First-principles data

crystal  space group  case  observed  functional  remark  result
CuFeCo10  Cm  -  -  DFT-PBEsol  -  density of states within about 0.4 eV of the Fermi level 1.042 states/eV per atom; spin polarisation near the Fermi level -50.81 %; largest spin moment on one atom 2.442 μB
Sr2ErPt4Al3  P-4m2  -  -  PET-OMat-S (machine-learned potential)  -  bulk modulus 83 GPa
Zn4MgSTe4  I-4m2  uniaxially strained by +1.5% along [110]  -  DFT (LDA)  -  electron effective mass 0.10 electron masses
WHfO4  P4/nmm  biaxially strained by +1% in the (001) plane  -  PET-OMat-S (machine-learned potential)  -  energy relative to the unstrained cell 3.844 meV/atom; mean in-plane stress, positive in tension 5.571 GPa
ReTa2  I4/mmm  -  -  hybrid DFT (HSE06)  -  formation energy -0.49 eV per atom
SnZn2La5  I4/mcm  -  -  r2SCAN+D3(BJ)+SOC  -  density of states within about 0.4 eV of the Fermi level 1.075 states/eV per atom
silver hexafluoroantimonate(V) (AgSbF6)  Fm-3m  -  -  hybrid DFT (HSE06)  doubtful: it includes the strain energy of another functional's geometry  formation energy -2.14 eV per atom
barium calcium tungstate (Ba2CaWO6)  C2/m  -  -  hybrid DFT (HSE06)  -  formation energy -2.89 eV per atom
Pt2NiSi3  R3m  -3% biaxial strain in the (11-20) plane  -  DFT (r2SCAN)  -  lattice constant a 3.736 Å; lattice constant c 21.68 Å; density 9.790 g/cm³; mean distance to the nearest neighbour 2.368 Å; shortest distance from Pt to its first shell of neighbours 2.332 Å; longest distance from Pt to its first shell of neighbours 2.682 Å
Ni3Al3Co2  Pm  -  -  PBEsol+DMFT  -  computed band gap 0.00 eV
AgCNS  C2/c  uniaxial strain ∥ [100]: +3%, transverse dimensions constant  AgCNS (C2/c): band gap 3.4 eV (powder, nanostructure, diffuse reflectance)  evGW0@r2SCAN  -  computed band gap 4.02 eV
W5Ta4  P-3m1  -  -  DFT-PBEsol  -  density of states within about 0.2 eV of the Fermi level 0.606 states/eV per atom
V2BiF9  P321  -  -  optB88-vdW  doubtful: it includes the strain energy of another functional's geometry  formation energy -3.01 eV per atom
MgZnGa2Al2O8  Imm2  -0.5% biaxial strain in the (001) plane  -  hybrid DFT (HSE06)  -  computed band gap 5.47 eV
GaPd2Ti2Sb  Ama2  under 10 GPa  -  DFT-PBEsol  -  hole mass (harmonic mean over directions) 1.019 m_e
Mo2SSe3  Pm  at the lattice parameters of Hf2SSe3  -  DFT (LDA)  -  computed band gap 0.00 eV
Al4Co3  I4/mmm  biaxially strained by +1.5% in the (001) plane  -  hybrid DFT (HSE06)  -  computed band gap 0.00 eV
Al2CuCo2IrMn2  I222  -  -  DFT (r2SCAN)  -  magnetic moment 1.18 μB per atom
Pt3Ti2S5Se5  P3m1  -  -  MS-B86bl  -  density of states within about 0.4 eV of the Fermi level 0.230 states/eV per atom
ZnTa2  Fmmm  -  -  DFT-PBEsol  -  density of states within about 0.2 eV of the Fermi level 0.789 states/eV per atom; mean Fermi velocity 4.534 10⁵ m/s
Pt7Zr4Ge6  Im-3m  under 5 GPa  -  DFT-PBEsol  -  volume 16.2 Å³ per atom
CoRu8Nb2Ta  Cm  -  -  DFT (r2SCAN)  -  density of states within about 0.4 eV of the Fermi level 1.086 states/eV per atom
TiC  P63/mmc  -  -  hybrid DFT (HSE06)  -  density of states within about 0.2 eV of the Fermi level 0.166 states/eV per atom; mean Fermi velocity 6.248 10⁵ m/s
MoSnS2Te2  P-6m2  -  -  DFT (LDA)  -  lowest optical phonon at the zone centre (negative if imaginary) 38.00 cm⁻¹
Y4Co2InGa3  Cm  +1.5% uniaxial strain along [010]  -  DFT-PBEsol  -  density of states within about 0.2 eV of the Fermi level 0.773 states/eV per atom; energy relative to the unstrained cell 0.497 meV/atom; uniaxial stress, positive in tension 0.364 GPa
Ga2InTeSe2  P3m1  -  -  r2SCAN+D3(BJ)  -  formation energy -0.56 eV per atom
Zn2BeCd3Se6  P3m1  -  -  rSCAN  doubtful: it includes the strain energy of another functional's geometry  formation energy -0.75 eV per atom
Pd3CoSr2Ge4  P-4m2  -  -  DFT (r2SCAN)  -  magnetic moment 0.15 μB per atom
CoAu7  Fm-3m  at the lattice parameters of Ir7Co  -  SevenNet-l3i5 (machine-learned potential)  -  bulk modulus 364 GPa
Ni2CoGe  P4/mmm  -  -  PET-OMat-S (machine-learned potential)  -  shear modulus (Hill average) 90.35 GPa; Young's modulus (Hill average) 234.8 GPa; elastic constant C11 274.7 GPa; elastic constant C12 173.5 GPa; elastic constant C13 142.5 GPa; elastic constant C33 290.0 GPa
SnHfS2Te2  P-3m1  biaxially strained by +1% in the (0001) plane  -  r2SCAN+D3(BJ)  doubtful  energy relative to the unstrained cell 2.026 meV/atom
Zn2CdMgTe4  I-4m2  -  -  TASK  -  density of states within about 0.2 eV of the Fermi level 0.299 states/eV per atom